Simulation summary

We ran r²SCAN0 on monoclinic cobalt metagermanate and found that its calculated largest eigenvalue gap in the neighborhood of the Fermi level is 3.927 eV, its calculated ε(lowest unoccupied) − ε(highest occupied) is 3.927 eV and its maximum site-projected spin moment is 2.732 Bohr magnetons. Experimentally, CoGeO3 (C2/c) has an ordered moment of 4.39 μB (single crystal, for Co, 3 K, single-crystal neutron diffraction).
We ran PBEsol on an In_Mg center in double perovskite Ba₂MgUO₆ (1 of 4 replaced) and found that its calculated largest eigenvalue gap in the neighborhood of the Fermi level is 2.116 eV and its calculated ε(lowest unoccupied) − ε(highest occupied) is 0.000 eV.